Simulation summary

## GaAl$_{4}$N$_{5}$ in I$\bar{4}$
rMS-RPBEl results
computed minimum vertical band gap: 3.738 eV

## Cs$_{2}$LiTlCl$_{6}$ in Fm$\bar{3}$m, +1.5% biaxial strain in the (001) plane
AM05 results
computed minimum vertical band gap: 1.594 eV

## sodium zirconate in C2/c
DD-RSH-CAM results
computed minimum vertical band gap: 7.418 eV

## KLiPdCl$_{6}$ in P312, -0.8% biaxial strain in the (11-20) plane
DD-RSH-CAM results
computed minimum vertical band gap: 4.307 eV

## Cs$_{2}$GeF$_{2}$Cl$_{4}$ in I4/mmm
HISS results
computed minimum vertical band gap: 5.260 eV

## CsLi$_{2}$BiBr$_{6}$ in R$\bar{3}$, -0.5% biaxial strain in the (10-10) plane
PBEsol+D3(BJ) results
computed minimum vertical band gap: 3.368 eV

## SnPt$_{2}$Se$_{6}$ in C2/m
HSE06 results
computed minimum vertical band gap: 1.304 eV

## indium monosulfide in R3m, -3.6% biaxial strain in the (0001) plane
rev-vdW-DF2 results
computed minimum vertical band gap: 1.200 eV
measured: unstrained InS (Pnnm): smallest direct gap 2.45 eV (single crystal, 290 K, electroreflectance)

## Na$_{2}$Pb$_{2}$S$_{3}$ in C2/m, +0.75% uniaxial strain along [001]
HSE12 results
computed minimum vertical band gap: 2.311 eV

## In3ScO6 in R-3
HSE06 results
computed minimum vertical band gap: 3.692 eV

## LiSr$_{2}$AgO$_{4}$ in P4/mmm
HSE06 results
computed minimum vertical band gap: 2.442 eV

## chalcopyrite magnesium silicon phosphide in I$\bar{4}$2d
MS1 results
computed minimum vertical band gap: 1.904 eV
measured: band gap 2.03 eV (chalcopyrite, 298 K, pseudodirect, E perpendicular to c, photoconductivity)

## CsZn4P3 in P4/mmm
HSEsol results
computed minimum vertical band gap: 0.803 eV

## PbZn3Se2Te2 in R3m, on the lattice of HgZn3Se2Te2
HSE06 results
computed minimum vertical band gap: 1.456 eV

## MoN2 in P63/mmc, -1.2% uniaxial strain along [11-20]
DD-RSH-CAM results
computed minimum vertical band gap: 1.516 eV

## indium tantalate in Pnc2
HSE06 results
computed minimum vertical band gap: 5.180 eV

## MgAl2O4 in Cmcm
DD-RSH-CAM results
computed minimum vertical band gap: 9.291 eV

## CsK$_{2}$BiF$_{6}$ in R3, at 6 GPa
GAM results
computed minimum vertical band gap: 4.847 eV

## HgCdS$_{2}$ in Cm
DD-RSH-CAM results
computed minimum vertical band gap: 1.456 eV

## wurtzite CdO in P63mc
r2SCAN results
computed minimum vertical band gap: 0.162 eV
measured: CdO (Fm-3m): smallest direct gap 2.29 eV (polycrystal, Burstein-shifted, degenerate n-type, 0.9-1.6e20 electrons per cm3, photocurrent quantum-yield spectra)

## MgZnCd2Te4 in Cm, -1.5% biaxial strain in the (010) plane
HSE06 results
computed minimum vertical band gap: 1.969 eV

## Cd2AgAlTe4 in I-42m
LDA results
computed minimum vertical band gap: 0.849 eV

## RuGa$_{2}$ in Fddd, -1% biaxial strain in the (100) plane
PBEsol results
computed minimum vertical band gap: 1.141 eV

## indium sulfide in C2/m
vdW-DF-cx results
computed minimum vertical band gap: 1.004 eV
measured: In2S3 (β, I41/amd): smallest direct gap 2.03 eV (300 K, optical)